DFT results

Task: estimate the r2SCAN50 result for Ag2As2Rb4S7Se in No. 1 (distant dopant pair).
Answer: calculated largest energy gap near the Fermi level 5.180 eV and calculated ε(lowest unoccupied) − ε(highest occupied) 5.180 eV

Q: What does AM05 give for monoclinic ClKO3 (remark: doubtful: it includes the strain energy of another functional's geometry)?
A: The ΔEf is -0.76 eV per atom.
Experimentally, ClKO3 (P21/m) has a formation enthalpy of -397.7 kJ/mol (298.15 K, National Bureau of Standards evaluation of thermochemical measurements).

Q: What does DFT-r2SCAN give for a silicon dopant on a germanium site in CoFe4Ge2Ir in No. 115 (1 out of 8)?
A: The substitution energy E_sub is -0.87 eV.

Task: estimate the DFT-r2SCAN result for a neutral vacant strontium site (13-fold site) in AgInSr6 in No. 12 (simulation box of 32 atoms).
Answer: average outward displacement of the defect's nearest neighbors -0.001 Å and max. displacement of host atoms 0.571 Å